Simulation summary

When AlIn4PAs4 (Cm, No. 8) (ε_biax = -1% in the (001) plane) is calculated with HSE, the computed smallest direct gap is 0.990 eV. We ran GGA-PBEsol on PtCs2Sb2 (Cmcm, No. 63) and found that its elastic Debye temperature is 104.7 K. We ran AM05 on SnTi2Pb3O9 (Cm, No. 8) (remark: doubtful) and found that its mean electron mass is 1.34 m_e. When SrSb4O6Br2 (I4/mmm) is calculated with GGA-PBEsol (remark: doubtful: it includes the strain energy of another functional's geometry), the energy of formation is -1.38 eV/atom. We ran r²SCAN on Nb3W2 (C2/m) and found that its mean distance to the nearest neighbour is 2.772 Å, its lattice constant a is 13.39 Å, its lattice constant b is 4.556 Å, its lattice constant c is 5.636 Å, its β of the conventional cell is 98.51 ° and its mean distance from the Nb site to its first shell of neighbours is 2.954 Å. We ran DD-RSH-CAM on Al7As4Sb3 (R3, No. 146) (+0.8% uniaxial strain parallel to [0001]) and found that its computed band gap is 1.88 eV. Measurements on Al7As4Sb3 (alloy, F-43m) find a band gap of 1.64 eV (film, photocurrent spectrum). When V2CoAuNi8 (P-4m2) is calculated with MVS (remark: doubtful), the density of states within about 0.4 eV of the Fermi level is 1.070 states/eV per atom, the spin polarisation near the Fermi level is -50.57 % and the largest spin moment on one atom is 1.992 μB. We ran PBE0 on silicon tetrafluoride (SiF4) (Fdd2, No. 43) and found that its computed smallest direct gap is 10.89 eV.